the cadmium aluminum chromium sulfide Cd2AlCr3S8 [No. 166] was studied in PET-OMat-S (machine-learned potential), where its GH equals 26.95 GPa, its E_VRH equals 72.69 GPa, its ω_max(Γ) of the simulation cell equals 385.1 1/cm, its mixing energy relative to CdCr2S4 and CdAl2S4 in the Fd-3m structure equals -0.501 meV atom⁻¹, its νH equals 0.349 and its longitudinal sound velocity vl (polycrystalline) equals 5.381 km s⁻¹.
Within rigid-ion Morse (force field), ilmenite-type ZnSiO3 is found to have a GH of 80.88 GPa, an E_VRH of 213.7 GPa, a second-order elastic constant C11 of 378.4 GPa, a second-order elastic constant C12 of 165.9 GPa, a second-order elastic constant C13 of 83.43 GPa and a second-order elastic constant C33 of 376.5 GPa.
Within PET-OMat-S (machine-learned potential), the Pd-Au-Sn compound PdAuSn8 [No. 21] is found to have a GH of 15.58 GPa and an E_VRH of 42.33 GPa.
Experiment gives MgO (Fm-3m) a shear modulus of 128 GPa (recommended reference value G0, fully dense), a Young's modulus of 310 GPa (at room temperature, on a single crystal), a C11 of 286 GPa (periclase, single crystal, 298 K), a C12 of 93 GPa (periclase, single crystal, 298 K), a C44 of 151.4 GPa (NaCl type, single crystal) and a Poisson's ratio of 0.183 (rock salt, 300 K, Hill average from single-crystal constants, ultrasonic pulse). Within r²SCAN, periclase (MgO) is found to have a GH of 138.1 GPa, an E_VRH of 326.3 GPa, a second-order elastic constant C11 of 320.6 GPa, a second-order elastic constant C12 of 96.14 GPa, a second-order elastic constant C44 of 158.6 GPa and a νH of 0.182.